- Mo3IrPt2(001) surface (space group P2/m, no. 10), 13.3 Å thick film: r2SCAN+SOC (remark: doubtful: it includes the strain energy of another functional's geometry) E_surf 2.48 J m-2
- Ba2HgSbBi(100) surface (space group Cmc21, no. 36), 7.4 Å thick film: HISS calculated minimum direct band gap 1.303 eV
- Ca3N2 (space group P-3m1), (10-11) surface, 8.9 Å film: WC (remark: doubtful: it includes the strain energy of another functional's geometry) E_surf 0.73 J m-2
- YbRh2Si2 (space group I4/mmm), Pd substituting for Rh, 1 in 10: DFT-PBEsol substitutional energy 0.56 eV
- Ta5W4Co (space group P4/mmm, no. 123): r2SCAN+rVV10 V/N 16.2 Å^3/atom
- Hf3BSe3(010) surface (space group P21/m, no. 11), 8.9 Å thick film: DFT-r2SCAN calculated band gap 0.00 eV
- ZrRhPdAl (space group I-4m2): DFT-PBEsol V/N 15.7 Å^3/atom
- BaZnCO3F2 (space group P63/m, no. 176), B at the C position, 16.7% B doping: HISS calculated largest energy gap near the Fermi level 6.122 eV, calculated HOMO-LUMO gap 1.974 eV, total spin magnetic moment of the cell 1 μ_B, largest atomic spin magnetic moment 0.240 μ_B
- BaUO4 (space group Pbcm), neutral F interstitial, 24-atom cell, from the pure elements: DFT-PBEsol defect formation enthalpy ΔHf -0.73 eV
- WCr4 (space group I4/m), neutral O interstitial, 25-atom cell, W-rich: DFT (LDA) (remark: doubtful: it includes the strain energy of another functional's geometry) defect formation enthalpy ΔHf -1.99 eV
- ZnMoO4, Cd at the Zn position in a sheet, 1 in every 6 substituted: DFT (LDA) (remark: doubtful) ionisation energy 7.86 eV
- FrCdI3(001) surface (space group C2/m, no. 12), 6.1 Å thick film: HSE03 (remark: doubtful: it includes the strain energy of another functional's geometry) E_surf 0.03 J m-2
- Ti2AlC (space group R-3m, no. 166), neutral N interstitial, supercell size: 28 atoms: r2SCAN+rVV10 D(E) averaged from about 0.4 eV below to about 0.4 eV above EF 0.424 states/eV per atom
- Nb5Se4 (space group I4/m, no. 87), Y at the Nb position (7-fold site), 1 in every 15 substituted: DFT-r2SCAN substitutional energy -1.17 eV
- VRu3(111) surface (space group Pm-3m, no. 221), 6.5 Å thick film: DFT-HSE06 vacuum work function 4.81 eV
- D024 TiPd3, vanadium at the Ti position (site 2 of 2), 1 in every 12 substituted: r2SCAN+rVV10 (remark: doubtful: the run may have ended in a false, metastable or unconverged electronic or spin state) D(E) averaged from about 0.4 eV below to about 0.4 eV above EF 0.352 states/eV per atom, spin polarisation near the Fermi level 25.30 %, total spin magnetic moment of the cell 2.514 μ_B, largest atomic spin magnetic moment 2.117 μ_B
- Gd2CuPtAl8Ge4 (space group C2/m, no. 12): DFT-PBEsol formation energy per atom -0.53 eV atom⁻¹
- CsLiTlBi (space group R3m, no. 160), Sn at the Bi position, 1 in every 8 substituted: DFT-r2SCAN unit-cell edge length a 4.932 Å, unit-cell edge length c 21.43 Å, average distance from the dopant site to its 3 nearest neighbors 2.836 Å, change in cell volume per atom -0.566 %
- ordered Ga0.7Al0.3 (space group P-1, no. 2), neutral Ga vacancy (site 2 of 4), supercell size: 30 atoms: mBEEF D(E) averaged from about 0.4 eV below to about 0.4 eV above EF 0.384 states/eV per atom
- TiAl2 (space group Cmmm), Mn substituting for Al (site 1 of 3), 1 in 24: DFT-HSE06 substitutional energy 0.64 eV
- CoPS(100) surface (space group Pca21, no. 29), 8.0 Å thick film: DFT-PBEsol E_surf 1.49 J m-2
- Pt7AlGe2 (space group I4/mmm), (100) surface, 6.0 Å film: r2SCAN+D3(BJ)-ATM D(E) averaged from about 0.2 eV below to about 0.2 eV above EF 0.399 states/eV per atom
- Na4MgSi2Se6 (space group C2, no. 5), neutral Mg on the Na site (site 3 of 4), supercell size: 26 atoms: DD-RSH-CAM calculated largest energy gap near the Fermi level 3.033 eV, total spin magnetic moment of the cell 1 μ_B, largest atomic spin magnetic moment 0.140 μ_B [lab value: undoped Na4MgSi2Se6 (C2): band gap = 2.85 eV (UV-vis-NIR diffuse reflectance)]
- Rb2CdSnCl6 (space group R-3), (10-10) surface, 4.4 Å film: DFT-r2SCAN EA 2.21 eV